Calculated properties

| compound | symmetry | case | theory | remark | calculated smallest direct gap [eV] | lab value |
|---|---|---|---|---|---|---|
| Na2HI | P4/mmm, #123 | at p = 1 GPa | PBE0@PBE | - | 3.008 | - |
| In4GaP4As | Cm, #8 | - | HSE06@PBE | doubtful: the k-mesh, or the interpolation on it, may be too coarse | 1.186 | - |
| ordered Mo0.25W0.75Se2 | - | two-dimensional structure | HSE06@PBE | - | 1.961 | - |
| Sn3PtS6Se2 | Cm | at 2 GPa | HSE06@PBE | - | 1.467 | - |
| InGa2N3 | P3m1, #156 | (0001) biaxial strain, ε = +2% | HSE06@PBE | - | 1.412 | - |
| hexagonal CsCdBr3 | - | under uniaxial strain of -1% in the [11-20] direction | HSE06@PBE | - | 3.946 | unstrained CsCdBr3 (P63/mmc): optical gap = 4.1 eV (experimental value quoted from earlier work) |
| BaSrTi2O6 | P4/mmm, #123 | under uniaxial strain of -1% in the [110] direction | PBE | - | 1.858 | BaSrTi2O6 (alloy, Pm-3m): smallest direct gap = 3.96 eV (film, optical transmittance) |
| TiZrSi2O8 | I-4m2, #119 | - | WC | - | 2.510 | - |